Calculations on ordered CdSe0.5Te0.5 (R3m) with LDA yield an incompressibility of 50 GPa.

With PET-OMat-S (machine-learned potential), we obtain for AlIn2Sb3 (Imm2) an incompressibility of 40 GPa.

Calculations on Sc2PBr (P4/mmm) with PET-MAD-S 1.6 (machine-learned potential) yield an incompressibility of 82 GPa.

Calculations on YPrO2F2 (R3m) with SevenNet-0 (machine-learned potential) yield an incompressibility of 117 GPa.

Calculations on BaNbS3 (P63/mmc) with r2SCAN yield an incompressibility of 53 GPa.

With PET-OMat-S (machine-learned potential), we obtain for rock-salt HfN an incompressibility of 255 GPa. Experiment gives it a bulk modulus of 260 GPa.

With Stillinger-Weber (force field), we obtain for HgCd2SSe2 (I-4m2) an incompressibility of 55 GPa.

With CHGNet 0.3.0 (machine-learned potential), we obtain for TiWO5 (Pmn21) an incompressibility of 146 GPa.

With r2SCAN, we obtain for In4AsN3 (P-43m) an incompressibility of 108 GPa.

With PET-OMat-S (machine-learned potential), we obtain for Na2BiSbTe4 (C2/m) an incompressibility of 27 GPa.

Calculations on wurtzite CdSe with PBE yield an incompressibility of 45 GPa. Experimentally, CdSe (P63mc) has a bulk modulus of 53.2 GPa (ultrasonics).

With PBE, we obtain for Au (Fm-3m) (remark: doubtful) an incompressibility of 141 GPa. Measurements on it find a bulk modulus of 180 GPa (fcc).

Calculations on Lu2Sn2O7 (C2/m) with SevenNet-l3i5 (machine-learned potential) yield an incompressibility of 113 GPa.

With GFN1-xTB (tight binding), we obtain for ordered GaP0.6As0.4 (Cm) an incompressibility of 64 GPa.

With LDA, we obtain for Pd (Fm-3m) an incompressibility of 235 GPa. Experiment gives it a bulk modulus of 180.8 GPa (300 K).

With SevenNet-0+D3(BJ) (machine-learned potential), we obtain for YGaN2 (P3m1) (remark: doubtful: it relaxed to a cell whose proportions differ from the given one's by over 8%) an incompressibility of 123 GPa.

With MACE-MPA-0 (machine-learned potential), we obtain for CrTaNb2N4 (R-3m) an incompressibility of 294 GPa.

Calculations on Al4YN5 (Immm) with MACE-MPA-0+D3(BJ) (machine-learned potential) yield an incompressibility of 225 GPa.

Calculations on SiO2 (I4/mcm) with PBE+D3(BJ) yield an incompressibility of 48 GPa. Measurements on SiO2 (phase not stated) find a bulk modulus of 38 GPa (silica).

With PET-MAD-S 1.6 (machine-learned potential), we obtain for CdSrF4 (P4/mmm) an incompressibility of 90 GPa.

Calculations on GeMgO2 (P21/m) with PBE+D3(BJ) yield an incompressibility of 60 GPa.

Calculations on NbP (I4_1md) with PET-OMat-S (machine-learned potential) yield an incompressibility of 181 GPa. In the lab, NbP (I41md) shows a bulk modulus of 207 GPa (synchrotron XRD in a diamond anvil cell).

With r2SCAN, we obtain for CuAu-ordered In0.5Ga0.5P (P-4m2) an incompressibility of 77 GPa.

Calculations on TiSiO4 (Cmmm) with rigid-ion Morse (force field) yield an incompressibility of 268 GPa.